Compound, Symmetry, Case, Theory, Remark, Result, expt.
Ca₂Ti₂S₃O₃, "Fmm2, #42", -, GAM, -, calculated band gap 0.6 eV, -
Cu₃AsSe₄, "Fmm2, #42", -, PET-MAD-S 1.6 (machine-learned potential), -, volume 21 Å³ per atom, -
ordered Cd₀.₂₅Zn₀.₇₅S, "P4̄m2, #115", -, PBEsol, -, bulk modulus 74 GPa, -
Sc3Ni2Si4, C2/m, -, r²SCAN, -, density of states within about 0.2 eV of the Fermi level 0.427 states/eV per atom, -
BiBr3, P21/c, -1% uniaxial strain along [010], rev-vdW-DF2, -, volume 35 Å³ per atom, unstrained BiBr3 (C2/m): volume 36.37 Å³/atom (diffraction)
TiCrIr₆, "P6̄m2, #187", -, r²SCAN, -, elastic constant C33 653.6 GPa; elastic constant C44 161.3 GPa; Poisson's ratio (Hill average) 0.261; longitudinal speed of sound in a polycrystal 5.628 km/s; transverse speed of sound in a polycrystal 3.203 km/s; elastic Debye temperature 441.0 K, -
PtCo₂PdNi₄, "P4̄m2, #115", -, optPBE-vdW, -, net moment 0.8 μB per atom, -
C6H8N2O2, P21/c, -, r²SCAN+D3(BJ), doubtful, lattice constant a 3.965 Å; shortest distance from N to its first shell of neighbours 1.286 Å, "a = 3.997, b = 8.918, c = 8.925 Å (single crystal, 173 K, single-crystal X-ray diffraction, on the paper's own axes)"
WNi₇, "Fm3̄m, #225", "+2.4% uniaxial strain along [111], other dimensions held", r²SCAN, doubtful, net moment 0.2 μB per atom, -
HgMnCl₆, "C2/m, #12", -, LDA, -, hole mass (harmonic mean over directions) 1.107 m_e; largest spin moment on one atom 2.708 μB, -
Ag₄IrPtNi₂Al₈, "Fmm2, #42", -, PBEsol, -, density of states within about 0.4 eV of the Fermi level 0.309 states/eV per atom, -
K₂HgSiTe₄, "I4̄2m, #121", +0.75% uniaxial strain along [001], HSE06, -, "calculated smallest direct gap 1.700 eV; energy relative to the unstrained cell 0.277 meV/atom; uniaxial stress, positive in tension 0.372 GPa", -
CoPtNi₂Si₄, "Pmm2, #25", -, PET-OMat-S (machine-learned potential), -, energy of formation -0.5 eV per atom, -
Mg₂Be₄Se₃Te₃, "P3m1, #156", -, PBEsol, -, volume 23 Å³ per atom, -
HgCdSTe, "R3m, #160", -, PET-MAD-S 1.6 (machine-learned potential), -, shear modulus (Hill average) 14.68 GPa; Young's modulus (Hill average) 39.74 GPa; elastic constant C11 68.07 GPa; elastic constant C12 33.59 GPa; elastic constant C13 31.69 GPa; elastic constant C33 78.17 GPa, -
wurtzite-derived Zn₂PN₃, -, -1.2% uniaxial strain along [100], PET-OMAD-S (machine-learned potential), -, "energy relative to the unstrained cell 1.148 meV/atom; uniaxial stress, positive in tension -3.002 GPa", -
PtNiAl₂, "Fm3̄m, #225", -, PBEsol, -, volume 13 Å³ per atom, -
Al6Si5, R-3c, -, HSE06, -, calculated smallest direct gap 1.316 eV; hole mass (harmonic mean over directions) 0.341 m_e, -
MgZrAu, "P6̄2m, #189", -, SevenNet-l3i5 (machine-learned potential), -, bulk modulus 98 GPa, -
HfMo2CrN4, P3m1, -, SCAN, doubtful, reflectance at 589 nm 65.23 %; refractive index at 589 nm 2.628; extinction coefficient at 589 nm 4.132; refractive index at 193 nm 2.314; extinction coefficient at 193 nm 1.711, -
VNi₅, "C2/m, #12", -, vdW-DF-cx, doubtful: it includes the strain energy of another functional's geometry, energy of formation -0.2 eV per atom, -
chalcopyrite AgGaS2, I-42d, -1.6% biaxial strain in the (110) plane, PET-OMat-S (machine-learned potential), -, volume 22 Å³ per atom, unstrained AgGaS2 (I-42d): volume 21.15 Å³/atom (diffraction)
Cd3HgTe4, R3m, -, OFR2, doubtful: it includes the strain energy of another functional's geometry, energy of formation -0.4 eV per atom, -
In3Al2N4Sb, R3m, -, mTASK, -, calculated band gap 0.0 eV, -